Simulation summary

WC run on Ge2N2O in I4/mmm finished: average volume per atom = 13.8 Å³ per atom [experimental value: Ge2N2O (Cmc21): volume = 13.68 Å³/atom (diffraction)]
DFT-LDA run on ordered Cs1.5Li1.5As in R-3m (remark: without LO-TO splitting) finished: highest optical phonon frequency at Γ = 505 cm-1
GGA-PBEsol run on ZnMn3Te4 in R3m (remark: not the ground state) finished: Hill shear modulus = 12.08 GPa, aggregate Young's modulus Y (VRH) = 32.28 GPa, elastic constant C11 = 47.70 GPa, elastic constant C12 = 21.12 GPa, elastic constant C13 = 24.04 GPa, elastic constant C33 = 65.20 GPa
PET-OMat-S (machine-learned potential) run on Cu8Pt3Ni in P-3m1 finished: B_0 = 169 GPa
r2SCAN meta-GGA run on Cu2MgAu in P4/mmm finished: ab-plane electron-phonon resistivity at room temperature = 4.242 uOhm cm, phonon-limited resistivity along the c axis at room temperature = 4.028 uOhm cm, total EPC strength λ = 0.245, average distance an electron travels between collisions at room temperature = 19.91 nm
rVV10 run on IrNb in P4/mmm finished: mean density of states in a window of roughly ±0.4 eV centred on E_F = 0.890 states/eV per atom
PET-OMAD-S (machine-learned potential) run on CuZr4Hf in P4/mmm (remark: without LO-TO splitting) finished: highest optical phonon frequency at Γ = 172 cm-1
HSE06+D3(BJ) run on VNbO5 in Pmn21 finished: B_0 = 124 GPa
HSE06 hybrid DFT run on ordered Mg0.25Zn0.75O in P-4m2, (001)-plane biaxial strain: +1% finished: calculated band-gap energy = 2.93 eV [experimental value: Mg0.25Zn0.75O (alloy, wurtzite, P63mc): band gap = 3.8 eV (film, 300 K, optical absorption)]
r2SCAN meta-GGA run on MgGeP2 (magnesium germanium diphosphide) in P-4m2, -1.5% uniaxial deformation along [100], cell otherwise fixed finished: mean nearest-neighbor separation = 2.380 angstrom, shortest Mg–neighbor distance in the first coordination shell = 2.484 angstrom, longest Mg bond length in the first coordination shell = 2.489 angstrom
r2SCAN meta-GGA run on Pt2ZrSr in P4/mmm finished: a-axis lattice constant = 3.418 angstrom, cell length c = 7.451 angstrom, volumetric mass density = 10.85 g/cm3, mean nearest-neighbor separation = 2.943 angstrom
r2SCAN+D3(BJ)+SOC run on BiZnTa in I4/mmm finished: mean density of states in a window of roughly ±0.2 eV centred on E_F = 0.322 states/eV per atom
r2SCAN+rVV10 run on Al2GaScN4 in P-42m, (001)-plane biaxial strain: +1.5% finished: energy relative to the unstrained structure = 3.234 meV per atom, average in-plane stress (σ_xx + σ_yy)/2 (tensile > 0) = 3.005 GPa
HSE06 hybrid DFT run on Cd4Zn3S6Se in R3m, +1% biaxial strain in the (0001) plane finished: out-of-plane strain normal to (0001) = -0.718 %
GGA-PBEsol run on Pt3AlTa in Cmcm finished: lowest zone-centre optic mode frequency (negative when imaginary) = -37.24 cm-1
DFT-LDA run on KBC in P63/mmc (remark: doubtful: it includes the strain energy of another functional's geometry) finished: ΔH_f = 0.13 eV atom⁻¹
HSE06 hybrid DFT run on ZnPb3STe2Se in Pm, +1.2% axial strain in the [001] direction finished: average volume per atom = 31.6 Å³ per atom
HSE06+D3(BJ) run on ZrOHI in R-3m, at 2 gigapascals finished: calculated minimum direct energy gap = 3.190 eV
r2SCAN meta-GGA run on Al6P5As in C222, +2.4% axial strain in the [010] direction finished: a-axis lattice constant = 5.464 angstrom, unit-cell edge length b = 16.91 angstrom, cell length c = 5.464 angstrom, volumetric mass density = 2.577 g/cm3, mean nearest-neighbor separation = 2.385 angstrom, shortest Al–neighbor distance in the first coordination shell = 2.379 angstrom
SG4 run on CaMnRhAsP in Imm2 finished: average volume per atom = 15.9 Å³ per atom
EAM (force field) run on MgZr4Ag in P4/mmm finished: average volume per atom = 21.9 Å³ per atom
GGA-PBEsol run on CuRu4Ti3 in Pmmm finished: lowest zone-centre optic mode frequency (negative when imaginary) = 80.55 cm-1, total EPC strength λ = 0.422, average distance an electron travels between collisions at room temperature = 6.013 nm
r2SCAN+D4 run on Al2BaTe2Se2 in Pnc2 finished: average electronic part of the relative permittivity = 5.297, polarization-averaged long-wavelength refractive index = 2.301
HSE06 hybrid DFT run on Cs2Al2P2S in C2/m, +1% biaxial strain in the (001) plane (remark: without LO-TO splitting) finished: highest optical phonon frequency at Γ = 429 cm-1